First-principles data

Calculations on defect chalcopyrite zinc thiogallate with DFT (r2SCAN) yield a formation energy of -0.9 eV per atom.

With DFT (r2SCAN), we obtain for TiTa4N5 in R-3m, #166 a formation energy of -1.4 eV per atom.

With r²SCAN+rVV10, we obtain for Ni3Sn-type Ni3In a formation energy of -0.1 eV per atom. Experimentally, it has a formation enthalpy of -46.93 kJ/mol (298.15 K, experimental value quoted from Schmid).

With r²SCAN+rVV10, we obtain for NaTa6Ni30Cu6Te6 in Cmmm, #65 a formation energy of -0.2 eV per atom.

With DFT (r2SCAN), we obtain for CsTa3Si6N12 in P-62m, #189 a formation energy of -1.2 eV per atom.

Calculations on Sr7NiSn8O24 in Pm, #6 with r²SCANh yield a formation energy of -2.3 eV per atom.

Calculations on Zn2GaPN4 in P21, #4 with DFT (r2SCAN) yield a formation energy of -0.6 eV per atom.

With DFT (r2SCAN), we obtain for titanium(III) sulfide in C2/m, #12 a formation energy of -1.6 eV per atom.

Calculations on Sn2SeS in R3m, #160 with r²SCAN+rVV10 yield a formation energy of -0.4 eV per atom.

Calculations on Ti3Cu2C2 in R-3m with DFT (r2SCAN) yield a formation energy of -0.6 eV per atom.

Calculations on LiAlGe2P4 in Pc, #7 with DFT (r2SCAN) yield a formation energy of -0.4 eV per atom.

With DFT (r2SCAN), we obtain for Na8GdGa6Ge5O24(CH4)(BH4) in P2, #3 a formation energy of -1.7 eV per atom.

Calculations on tetragonal lead tellurite with DFT (r2SCAN) yield a formation energy of -1.2 eV per atom.

Calculations on Zr5Sb3N in P63/mcm with DFT (r2SCAN) yield a formation energy of -1.0 eV per atom.

Calculations on Sc2CS in P63/mmc, #194 with DFT (r2SCAN) yield a formation energy of -1.5 eV per atom.

With DFT (r2SCAN), we obtain for Li4MgZr3N6 in P3m1, #156 a formation energy of -1.3 eV per atom.

Calculations on K2CuHgInS4 in C2/c, #15 with DFT (r2SCAN) yield a formation energy of -0.8 eV per atom.

Calculations on KNaSi2O5 in P-1, #2 with r²SCAN+rVV10 yield a formation energy of -2.7 eV per atom.

With DFT (r2SCAN), we obtain for TiNb7N12 in Pm, #6 a formation energy of -1.2 eV per atom.

Calculations on V2Ag6C in R-3m, #166 with DFT (r2SCAN) yield a formation energy of -0.1 eV per atom.

With DFT (r2SCAN), we obtain for Cs2Na in P42/mnm, #136 a formation energy of 0.1 eV per atom.

With r²SCAN+rVV10, we obtain for Nb14Sn3Bi2 in P4mm a formation energy of 0.0 eV per atom.

Calculations on SrCoAs in P213, #198 with DFT (r2SCAN) yield a formation energy of -0.6 eV per atom.

With DFT (r2SCAN), we obtain for MnV2Se3 in P63/mcm, #193 a formation energy of -1.0 eV per atom.